Calculated properties

## MnFeCo₃Ni₃ (space group Cmmm, No. 65)
HSE06 results
remark: doubtful: it includes the strain energy of another functional's geometry
formation enthalpy: -0.14 eV atom⁻¹

## Pd₄Ag₅ (space group C2/m, No. 12)
MS-PBEl results
formation enthalpy: -0.03 eV atom⁻¹

## CoBi2CrO6 (space group P-1)
PBE+U results
formation enthalpy: -1.69 eV atom⁻¹

## Be₂SnPbBi₄ (space group I4̄, No. 82)
PET-OMAD-S (machine-learned potential) results
formation enthalpy: 0.23 eV atom⁻¹

## BaAu₅ (space group P6/mmm, No. 191)
HSE06 results
formation enthalpy: -0.30 eV atom⁻¹

## Pb₂Sn₄BeCdTe₈ (space group Fmmm, No. 69)
SOGGA results
formation enthalpy: -0.22 eV atom⁻¹

## Ba₂ScBiO₆ (space group Fm3̄m, No. 225)
LDA results
remark: doubtful: it includes the strain energy of another functional's geometry
formation enthalpy: -2.79 eV atom⁻¹

## Hf₃Pd₂In₃ (space group P6̄2m, No. 189)
HSE06 results
formation enthalpy: -0.56 eV atom⁻¹

## CrIrGa (space group P3m1, No. 156)
MACE-MPA-0 (machine-learned potential) results
formation enthalpy: -0.21 eV atom⁻¹

## PtNiGeSi (space group P4mm, No. 99)
r²SCAN results
formation enthalpy: -0.31 eV atom⁻¹

## CuNi₇Sn₈ (space group P3̄m1, No. 164)
SevenNet-0 (machine-learned potential) results
formation enthalpy: -0.23 eV atom⁻¹

## Ta5Ga3 (space group I4/mcm)
PET-MAD-S 1.6 (machine-learned potential) results
formation enthalpy: -0.32 eV atom⁻¹
experiment: formation enthalpy = -226.4 kJ/mol, or -0.2933 eV/atom (powder, direct synthesis calorimetry at 1373 K)

## TaRh2 (space group Cmcm)
BLYP results
remark: doubtful: it includes the strain energy of another functional's geometry
formation enthalpy: -0.50 eV atom⁻¹

## Ge3SiC (space group Ima2)
r²SCAN results
formation enthalpy: 0.55 eV atom⁻¹

## Ti₃Pd₁₃ (space group P6̄m2, No. 187)
GGA-PBEsol results
formation enthalpy: -0.51 eV atom⁻¹

## NbMo₃ (space group P2₁/m, No. 11)
r²SCAN results
formation enthalpy: 0.26 eV atom⁻¹

## TaPt₂S₂Se₄ (space group P3m1, No. 156)
HSE06 results
remark: doubtful: it includes the strain energy of another functional's geometry
formation enthalpy: -0.61 eV atom⁻¹

## ordered TiCoSi₀.₅Ge₀.₅ (space group Pm, No. 6), Pm ordered phase, 58% dissimilar pairs
r²SCAN results
formation enthalpy: -0.67 eV atom⁻¹

## ZrTaNi₂Au₂Al₂ (space group P3m1, No. 156)
SCAN results
formation enthalpy: -0.62 eV atom⁻¹

## In₆NP₄As (space group P3m1, No. 156)
LDA results
remark: doubtful: it includes the strain energy of another functional's geometry
formation enthalpy: -0.10 eV atom⁻¹

## ordered HgS₀.₂₅Se₀.₅Te₀.₂₅ (space group C2, No. 5)
PET-OMAD-S (machine-learned potential) results
formation enthalpy: -0.17 eV atom⁻¹

## BaGdO₆I (space group P312, No. 149)
SevenNet-0 (machine-learned potential) results
formation enthalpy: -1.96 eV atom⁻¹

## LaYTa₂O₈ (space group P2, No. 3)
GGA-PBEsol results
formation enthalpy: -3.34 eV atom⁻¹

## Pb₃CGe₂ (space group P4̄m2, No. 115)
GGA-PBEsol results
formation enthalpy: 0.80 eV atom⁻¹